AlIn5P6 (space group P3m1, No. 156) by DFT-LDA → calculated band gap 0.91 eV
PbMn (space group P2_13, No. 198) by HSE06 hybrid DFT → density of states N(E) averaged over approximately E_F ± 0.2 eV 0.539 states/eV per atom, spin polarization near the Fermi level -32.93 %, maximum site-projected spin moment 4.521 Bohr magnetons
LuFrTe2 (space group P6_3/mmc, No. 194) by r2SCAN meta-GGA → lowest ω_opt(Γ) (< 0 if imaginary) 24.76 cm^-1, direction-averaged optical dielectric constant 6.044, n_avg (long-wavelength limit, mean over directions) 2.458, birefringence Δn (n_e − n_o) -0.181
CoC2N2S2 (space group C2/m, No. 12) by r2SCAN+rVV10 → maximum site-projected spin moment 2.476 Bohr magnetons [measured: ordered moment = 3.02 μB (for Co, at 1.5 K, by neutron diffraction, on a powder)]